Crystal  Space group  Case  experiment  Method  Remark  Static dielectric constant
B1 CsCl  -  -  CsCl (Pm-3m): static permittivity = 7.2  DFT (LDA)  -  5
PbF4 (lead fluoride)  I4/mmm  under an applied pressure of 2 GPa  -  PBE+D3(BJ)  -  12
wurtzite GaP  P63mc  (0001) biaxial strain, ε = +1%  unstrained GaP (cubic, F-43m): static permittivity = 11  DFT-PBE  doubtful  13
ZnGaPS  R3m  -  -  DFT-PBEsol  -  11